1. molybdenum diphosphide (MoP2) (Cmc21), 6 GPa: HISS density of states within about 0.2 eV of the Fermi level 0.106 states/eV per atom
2. V3Te2Se4 (Cm), uniaxial strain ε = -2% along [010]: optB88-vdW density of states within about 0.2 eV of the Fermi level 0.570 states/eV per atom
3. manganese germanide Mn7Ge (Fm-3m): AM05 density of states within about 0.2 eV of the Fermi level 1.490 states/eV per atom, spin polarisation near the Fermi level -19.32 %, largest spin moment on one atom 3.385 μB
4. IrAu7 (Fm-3m): vdW-DF2 density of states within about 0.2 eV of the Fermi level 0.572 states/eV per atom, shear modulus (Hill average) 14.86 GPa, Young's modulus (Hill average) 42.60 GPa, elastic constant C11 115.0 GPa, elastic constant C12 102.0 GPa, elastic constant C44 25.56 GPa
5. Fe-Pt compound FePt3 (I4/mmm): PBEsol+SOC density of states within about 0.2 eV of the Fermi level 1.035 states/eV per atom, largest spin moment on one atom 3.049 μB, largest orbital moment on one atom, in size 0.094 μB; vs lab value: FePt3 (Cu3Au type, Pm-3m): ordered moment 3.3 μB (for Fe, atomically ordered, neutron diffraction)
6. Pb3Ge2Sn (I-4m2), biaxially strained by -2.25% in the (001) plane: DFT (PBEsol) density of states within about 0.2 eV of the Fermi level 0.279 states/eV per atom, energy relative to the unstrained cell 4.212 meV/atom, mean in-plane stress, positive in tension -0.905 GPa
7. Nb-Co-Ti compound NbCo4Ti5 (P4/mmm): DFT (PBEsol) density of states within about 0.2 eV of the Fermi level 1.112 states/eV per atom, spin polarisation near the Fermi level 3.95 %, largest spin moment on one atom 0.325 μB
8. ruthenium iron zinc carbide RuFe2ZnC (P4/mmm), 15 GPa: BLYP density of states within about 0.2 eV of the Fermi level 0.623 states/eV per atom, spin polarisation near the Fermi level -63.75 %, largest spin moment on one atom 1.771 μB
9. W-Pt compound W8Pt (I4/mmm): hybrid DFT (HSE06) density of states within about 0.2 eV of the Fermi level 0.556 states/eV per atom
10. AlGa (R-3m), -0.5% biaxial strain in the (0001) plane: LAK density of states within about 0.2 eV of the Fermi level 0.362 states/eV per atom, mean Fermi velocity 15.21 10⁵ m/s
11. titanium tungsten nitride Ti2W2N3 (I4/mmm): SOGGA density of states within about 0.2 eV of the Fermi level 0.344 states/eV per atom
12. L12 VCo3, (111)-plane biaxial strain: +3%, cell clamped out of plane: DFT (r2SCAN) density of states within about 0.2 eV of the Fermi level 0.731 states/eV per atom, mean Fermi velocity 2.841 10⁵ m/s, energy relative to the unstrained cell 37.01 meV/atom, mean in-plane stress, positive in tension 17.42 GPa
13. Nb-Ru-Al compound NbRu5Al4 (P4/mmm): DFT (LDA) density of states within about 0.2 eV of the Fermi level 0.626 states/eV per atom
14. CdAg4As2 (R-3m), on the lattice of MgAg4As2: vdW-DF-cx density of states within about 0.2 eV of the Fermi level 0.212 states/eV per atom
15. In2CoNiSn2 (R3m), +0.8% biaxial strain in the (11-20) plane: DFT (PBEsol) density of states within about 0.2 eV of the Fermi level 0.577 states/eV per atom, energy relative to the unstrained cell 1.140 meV/atom, mean in-plane stress, positive in tension 1.266 GPa
16. barium arsenide BaAs3 (C2/m), uniaxial strain ε = +2% along [001]: DFT (r2SCAN) density of states within about 0.2 eV of the Fermi level 0.061 states/eV per atom, energy relative to the unstrained cell 1.553 meV/atom, uniaxial stress, positive in tension 0.922 GPa
17. Ca-Au-Bi compound CaAuBi (P63mc), biaxially strained by -1.5% in the (0001) plane: DFT (r2SCAN) density of states within about 0.2 eV of the Fermi level 0.141 states/eV per atom, energy relative to the unstrained cell 5.359 meV/atom, mean in-plane stress, positive in tension -2.247 GPa
18. scandium oxide Sc4O (Cmce), under +2.4% shear between [001] and [010]: DFT (PBEsol) density of states within about 0.2 eV of the Fermi level 1.579 states/eV per atom, energy relative to the unstrained cell 1.320 meV/atom, shear stress 0.972 GPa
19. silicon monoselenide (SiSe) (F-43m): r²SCAN+rVV10 density of states within about 0.2 eV of the Fermi level 0.390 states/eV per atom, mean Fermi velocity 5.920 10⁵ m/s, energy relative to the Cmc21 structure 871.5 meV/atom
20. manganese gallium carbide Mn6Ga2C (Fm-3m): BLYP density of states within about 0.2 eV of the Fermi level 0.699 states/eV per atom, spin polarisation near the Fermi level 6.95 %, largest spin moment on one atom 1.896 μB
21. Sc-V compound ScV2 (P6/mmm): DFT (LDA) density of states within about 0.2 eV of the Fermi level 1.135 states/eV per atom, mean Fermi velocity 2.590 10⁵ m/s
22. L21 TaCo2Al: WC density of states within about 0.2 eV of the Fermi level 0.376 states/eV per atom, mean Fermi velocity 3.099 10⁵ m/s, spin polarisation near the Fermi level 31.33 %, largest spin moment on one atom 0.980 μB, magnetocrystalline anisotropy (positive for an easy axis) 0.000 meV/atom, magnetocrystalline anisotropy per volume (positive for an easy axis) 0.000 MJ/m³; vs lab value: ordered moment 0.75 μB (for Co)
23. HfTa2SiC4 (P3m1): r²SCAN-L density of states within about 0.2 eV of the Fermi level 0.199 states/eV per atom
24. Ru-Co-Cu-Al compound RuCoCuAl (P4mm), under +2.25% shear between [001] and [110]: DFT (r2SCAN) density of states within about 0.2 eV of the Fermi level 0.737 states/eV per atom, mean Fermi velocity 3.234 10⁵ m/s, spin polarisation near the Fermi level -63.70 %, largest spin moment on one atom 1.358 μB, energy relative to the unstrained cell 2.787 meV/atom, shear stress 3.253 GPa
25. Ca2Co3Cd (R-3m), spins parallel: hybrid DFT (HSE06) density of states within about 0.2 eV of the Fermi level 0.398 states/eV per atom, spin polarisation near the Fermi level 6.78 %, largest spin moment on one atom 1.908 μB
26. Ru-Co-Ag-Al compound RuCoAg2Al6 (P3m1), biaxially strained by -3.6% in the (10-10) plane: DFT (PBEsol) density of states within about 0.2 eV of the Fermi level 0.351 states/eV per atom, energy relative to the unstrained cell 32.86 meV/atom, mean in-plane stress, positive in tension -9.588 GPa
27. lithium rhodium silicide LiRhSi2 (P4/nmm): r²SCAN+SOC density of states within about 0.2 eV of the Fermi level 0.254 states/eV per atom
28. hafnium platinum germanide HfPtGe (P-62m): SCAN density of states within about 0.2 eV of the Fermi level 0.312 states/eV per atom, energy relative to the Pnma structure 45.75 meV/atom
29. Pd-Pt compound Pd6Pt (C2/m), constrained to the Rh6Pt lattice: DFT (PBEsol) density of states within about 0.2 eV of the Fermi level 1.897 states/eV per atom, shear modulus (Hill average) 76.17 GPa, Young's modulus (Hill average) 210.7 GPa, Poisson's ratio (Hill average) 0.383, longitudinal speed of sound in a polycrystal 5.277 km/s, transverse speed of sound in a polycrystal 2.299 km/s
30. La2HfRh4Ge3 (P-4m2), +2% biaxial strain in the (100) plane: DFT (PBEsol) density of states within about 0.2 eV of the Fermi level 0.533 states/eV per atom, energy relative to the unstrained cell 7.681 meV/atom, mean in-plane stress, positive in tension 3.271 GPa
31. AgCu3Al6 (P3m1): hybrid DFT (HSE06) density of states within about 0.2 eV of the Fermi level 0.217 states/eV per atom
32. La-Y-Ni-Zn compound LaY2Ni4Zn2 (C2/m): MS1 density of states within about 0.2 eV of the Fermi level 0.661 states/eV per atom